1. monoclinic Cr2O3F in Cc: r2SCAN+U+rVV10 volume per atom 9.9 Å³/atom
2. β-NaFeO2-type magnesium tin nitride: r2SCAN volume per atom 13.9 Å³/atom
3. hexagonal Ca2NpN2 in P6_3/mmc: r2SCAN volume per atom 19.8 Å³/atom
4. tetragonal Tl4SnTe2Se in I4/mcm: PBE volume per atom 31.9 Å³/atom
5. Na4SiSe4 in P-421c: PBE volume per atom 26.4 Å³/atom [observed: Na4SiSe4 (Pnma): volume 25.83 Å³/atom (294 K, diffraction)]
6. trigonal PbNi3O6 in P-31m: r2SCAN+U volume per atom 11.9 Å³/atom
7. hexagonal UPtIn in P-62m: r2SCAN volume per atom 22.3 Å³/atom
8. SrAc2Te4 in C2/m: r2SCAN+rVV10 volume per atom 43.6 Å³/atom